DFT results

Task: estimate the HSE06 result for K2Sn2Se5 (C2/c).
Answer: calculated band-gap energy 1.7 eV

Task: estimate the r2SCAN result for Ta2BTe2 (R-3m, rhombohedral).
Answer: calculated band-gap energy 0.0 eV

Task: estimate the r2SCAN+rVV10 result for Y3Bi5Se12 (R3m, rhombohedral).
Answer: calculated band-gap energy 1.3 eV

Q: What does r2SCAN+rVV10 give for HgRe2O8 (P-3)?
A: The calculated band-gap energy is 3.4 eV.

Task: estimate the HSE06 result for RbLiHfF6 (F-43m, cubic).
Answer: calculated band-gap energy 9.9 eV

Task: estimate the r2SCAN+U result for ZnMoF6 (R-3, rhombohedral).
Answer: calculated band-gap energy 1.9 eV

Q: What does HSE06 give for Zn4GaAsS4 (I-4, tetragonal)?
A: The calculated band-gap energy is 2.5 eV.

Q: What does HSE06 give for Na2Cu2TiS4 (P4_2/mcm, tetragonal)?
A: The calculated band-gap energy is 2.3 eV.

Task: estimate the DD-r2SCANH with spin-orbit coupling result for LuBiF6 (Pmn2_1, orthorhombic).
Answer: calculated band-gap energy 7.5 eV

When Li4WO5 (P-1) is measured, the optical gap is 4.12 eV (powder, absorption onset in UV-Vis diffuse reflectance).
Q: What does r2SCANh give for Li4WO5 (P-1)?
A: The calculated band-gap energy is 4.9 eV.

Q: What does HSE06 give for PdGa2Br8 (C2/m)?
A: The calculated band-gap energy is 2.6 eV.

Task: estimate the HSE06 result for AgAuS (P4_122, tetragonal).
Answer: calculated band-gap energy 2.8 eV

Task: estimate the r2SCAN+U result for CaCo3O4 (Pmn2_1, orthorhombic).
Answer: calculated band-gap energy 1.5 eV

Q: What does r2SCAN give for Ho6Ir2Au (P-6, hexagonal) (remark: 4f levels left out)?
A: The calculated band-gap energy is 0.0 eV.

Task: estimate the r2SCAN+D4 result for C2N4TeS (Cm).
Answer: calculated band-gap energy 1.4 eV

Task: estimate the GW (G0W0 from r2SCAN) result for La2SeS2 (Pnma, orthorhombic) (start: r²SCAN).
Answer: calculated band-gap energy 1.7 eV

Q: What does HSE06 give for SrAuCl (Pnma, orthorhombic)?
A: The calculated band-gap energy is 1.4 eV.

Task: estimate the r2SCAN+U result for Rb8Mn4F19 (Pm-3m, cubic).
Answer: calculated band-gap energy 1.3 eV

Q: What does HSE06 give for NaScPb (F-43m, cubic)?
A: The calculated band-gap energy is 1.1 eV.

Task: estimate the HSEsol result for Na3Tm5Ag2Te10 (P-3m1, trigonal) (remark: 4f levels left out).
Answer: calculated band-gap energy 1.4 eV

Q: What does GW (G0W0 from r2SCAN) give for LuAlB2O6 (C2/c, monoclinic)?
A: The calculated band-gap energy is 9.3 eV.

Task: estimate the r2SCAN result for Li3PtH6 (P-3m1, trigonal).
Answer: calculated band-gap energy 0.0 eV

In experiments on AlP (F-43m), the band gap is 2.43 eV (zincblende, 300 K, indirect).
Q: What does HSEsol give for zinc-blende aluminium phosphide?
A: The calculated band-gap energy is 2.2 eV.

Task: estimate the r2SCAN result for Ni(CN)Cl (Immm, orthorhombic).
Answer: calculated band-gap energy 1.1 eV

Q: What does PBEsol give for Ti2Ru (I4/mmm, tetragonal)?
A: The calculated band-gap energy is 0.0 eV.

Task: estimate the HSE06 result for lithium hexafluoroarsenate (LiAsF6) (R-3, rhombohedral).
Answer: calculated band-gap energy 8.4 eV

Task: estimate the r2SCAN result for TaMn2B4 (Immm, orthorhombic).
Answer: calculated band-gap energy 0.0 eV

Experiment gives K2Cu2GeS4 (monoclinic) a band gap of 2.3 eV (single crystal).
Q: What does HSE06 give for K2Cu2GeS4 (C222, orthorhombic)?
A: The calculated band-gap energy is 2.1 eV.

Q: What does HSE06 give for CsNaH2Se2 (I4/m, tetragonal)?
A: The calculated band-gap energy is 3.9 eV.

Q: What does r2SCANh give for Rb2ZnSiO4 (I-4, tetragonal)?
A: The calculated band-gap energy is 5.3 eV.

Task: estimate the HSE06 result for Na2Cu2PH (Pmmn, orthorhombic).
Answer: calculated band-gap energy 1.4 eV

Task: estimate the HSE06 result for Ca3SnS4 (Pmn2_1, orthorhombic).
Answer: calculated band-gap energy 0.5 eV